Calculated properties

1. BaCu<sub>2</sub>SnTe<sub>2</sub>Se<sub>2</sub> (space group P3<sub>1</sub>21, #152), temperature: 300: r²SCAN+rVV10 κ<sub>L</sub>,c(300 K) from DFT (r2SCAN) + phonon BTE 0.95 W/(m K)
2. cesium barium antimonide (CsBaSb) (space group Pnma, #62), (100) facet: r2SCAN E<sub>vac</sub> − E<sub>VBM</sub> 2.18 eV
3. mercury cadmium sulfide (Hg<sub>2</sub>CdS<sub>3</sub>) (space group C2, #5): HSE06 heat of formation -0.39 eV per atom
4. Ga<sub>6</sub>O<sub>3</sub>N<sub>4</sub>(100) surface (space group Imm2, #44): r2SCAN surface energy 1.54 J/m²
5. bismuth magnesium sulfide (Bi<sub>4</sub>MgS<sub>7</sub>) (space group P-3m1, #164): r²SCAN+rVV10 heat of formation -0.62 eV per atom
6. LiPt<sub>2</sub> intermetallic (space group R-3m, #166): rev-vdW-DF2 heat of formation -0.36 eV per atom
7. Be<sub>2</sub>SeS (space group I-42d, #122): r2SCAN atomic volume 15.8 Å³ per atom
8. LaSc(BO<sub>3</sub>)<sub>2</sub> (space group R-3, #148): HSE06 atomic volume 11.8 Å³ per atom
9. OsIr<sub>7</sub>Al<sub>8</sub> intermetallic (space group Pm-3m, #221), (321) facet: PBEsol surface energy 2.74 J/m²
10. PaSn<sub>4</sub> intermetallic (space group I4/m, #87), (110) facet: r2SCAN work function 4.41 eV
11. α-molybdenum disilicide (space group I4/mmm, #139): Boltzmann transport at a constant relaxation time (r²SCAN's bands fitted to HSE06's, with spin-orbit coupling) S (undoped, T = 600 K) 4 μV/K, conductivity effective mass at an electron concentration of 10²⁰ cm⁻³ and 600 K 0.35 m0, CRTA Seebeck coefficient α at an n-type carrier density of 10²⁰ cm⁻³ and 600 K 4 μV/K, p-type conductivity mass at 600 K and a doping level of 10²⁰ cm⁻³ 0.32 m0, CRTA Seebeck coefficient α at a p-type carrier density of 10²⁰ cm⁻³ and 600 K 4 μV/K, complexity factor (n-type, 10²⁰ carriers/cm³, 600 K) 1.3
12. RhSbO<sub>4</sub> (space group Cmmm, #65): HSE06 calculated VBM–CBM gap 1.03 eV
13. CF<sub>4</sub> (tetrafluoromethane) (space group I-43m, #217), (211) facet: r²SCAN+rVV10 surface energy 0.07 J/m²
14. magnesium zinc sulfide (MgZn<sub>4</sub>S<sub>5</sub>) (space group P3m1, #156): r2SCAN crystallographic density D<sub>x</sub> 3.67 g/cm³, E<sub>hull</sub> (compound itself excluded from the hull) 18 meV atom⁻¹, E<sub>coh</sub> 3.34 eV per atom
15. rubidium sodium indium telluride (Rb<sub>2</sub>NaIn<sub>3</sub>Te<sub>6</sub>) (space group P-3m1, #164): r²SCAN+rVV10 with the gap of HSE06, with independent particles k (film, λ = 248 nm) 2.40, film n at 248 nm 2.72
16. lithium titanium oxide (LiTiO<sub>2</sub>) (space group Pmc2<sub>1</sub>, #26): r2SCAN crystallographic density D<sub>x</sub> 3.97 g/cm³, E<sub>hull</sub> (compound itself excluded from the hull) 32 meV atom⁻¹, E<sub>coh</sub> 5.83 eV per atom, total density of states (TDOS) at E<sub>F</sub> 0.09 per eV per atom; vs observed: LiTiO2 (Fm-3m): density = 3.8 g/cm³ (powder, cubic, disordered Li and Ti)
17. CuAlGeSe<sub>4</sub> (space group I-4, #82): r2SCAN incompressibility 45 GPa
18. Ga<sub>3</sub>Te<sub>2</sub>Se (space group Cmcm, #63), temperature: 300: Boltzmann equation in r²SCAN+rVV10 BTE-calculated mean phonon thermal conductivity κ<sub>ph</sub> at 300 K using the r²SCAN functional 10.21 W/(m K), smallest eigenvalue of the κ<sub>L</sub> tensor at 300 K (r2SCAN-BTE) 1.39 W/(m K), ratio of largest to smallest principal lattice thermal conductivity at 300 K from the phonon Boltzmann equation at the r²SCAN level 10.84, mean phonon Γ/ω at 300 K (r2SCAN BTE) 0.67 %, wave-like tunneling fraction of the lattice thermal conductivity at 300 K from the Boltzmann transport equation with r2SCAN 0.93 %
19. barium gold phosphide (Ba<sub>2</sub>AuP) (space group I4<sub>1</sub>/amd, #141): derived from AMSET without the carriers' screening of phonons (r²SCAN's bands fitted to HSE06's, with spin-orbit coupling), and from the phonons' Boltzmann equation (r²SCAN+rVV10) peak p-type ZT at 600 K with the lattice thermal conductivity scaled from 300 K 0.6
20. Mg<sub>4</sub>HgSiB<sub>4</sub> (space group P-6m2, #187): r²SCAN, for the best-conducting or the mean polarisation (remark: above a zero of ε1 at 5.07 eV that is too damped to count) energy of the first plasmon for the polarisation of highest conductivity or averaged over polarisations 16.04 eV
21. calcium tantalum nitride (CaTa<sub>2</sub>N<sub>4</sub>) (space group R-3m, #166): HSE06 calculated VBM–CBM gap 1.51 eV
22. Y<sub>2</sub>Si<sub>7</sub>O<sub>2</sub> (space group R-3m, #166): r2SCAN lattice thermal conductivity along the a axis at 300 K from the Boltzmann transport equation with r2SCAN 24.31 W/(m K), b-axis lattice thermal conductivity at 300 K from the Boltzmann transport equation with r2SCAN 24.31 W/(m K), Λ<sub>50</sub> at 300 K (phonon BTE, r2SCAN) 40.4 nm, direction-averaged phonon thermal conductivity of the isotopically pure crystal at 300 K from the Boltzmann transport equation with r2SCAN 19.06 W/(m K), fractional four-phonon contribution to the inverse lifetime of heat-carrying phonons at 300 K from Boltzmann transport theory at the r2SCAN level 4.5 %, largest principal value of the r2SCAN BTE lattice thermal conductivity tensor at 300 K 24.31 W/(m K)
23. tetragonal magnesium manganite: r²SCAN+U atomic volume 10.9 Å³ per atom; vs observed: volume = 10.88 Å³/atom (diffraction)
24. thortveitite-type scandium disilicate, temperature: 300: r2SCAN κ<sub>L</sub>,c(300 K) from DFT (r2SCAN) + phonon BTE 11.28 W/(m K), κ<sub>lat</sub>/α<sub>linear</sub> (r2SCAN, 300 K) 3.85 MW/m; vs observed: thermal conductivity = 9.3 W/(m K) (polycrystal, 295 K, steady-state thermoreflectance)
25. BeCN<sub>2</sub> (space group I-42d, #122): r²SCANh calculated E<sub>g</sub> (direct) 5.75 eV, crystallographic density D<sub>x</sub> 2.17 g/cm³, E<sub>hull</sub> (compound itself excluded from the hull) 70 meV atom⁻¹
26. BaNbO<sub>2</sub>N (space group Pmc2<sub>1</sub>, #26): r2SCAN ion-clamped dielectric constant 5.81, lowest Γ-point optical vibrational wavenumber 87 cm⁻¹, highest phonon frequency at Γ with the non-analytical term correction 974 cm⁻¹
27. SiO(SO<sub>3</sub>) (space group Pnma, #62): HSE06 calculated VBM–CBM gap 6.69 eV
28. Al<sub>2</sub>Zr<sub>3</sub>O<sub>6</sub>(BO<sub>3</sub>)<sub>2</sub> (space group R-3, #148): r2SCAN incompressibility 174 GPa
29. B2 WMo(221) surface: r2SCAN work function 4.21 eV
30. GeSb<sub>2</sub>Te<sub>4</sub> (GST124) (space group Pnma, #62): r2SCAN atomic volume 33.1 Å³ per atom
31. orthorhombic CaHfO3 (space group Pnma), gap: G0W0, wavelength: 589, thickness: 500: r²SCAN with independent particles and G0W0's gap, at long wavelengths n(0) (IPA) 1.91, long-wavelength birefringence in the independent-particle approximation 0.014
32. rubidium iron fluoride (RbFeF<sub>6</sub>) (space group R-3, #148), (01-12) facet: r²SCAN+U surface energy 0.17 J/m²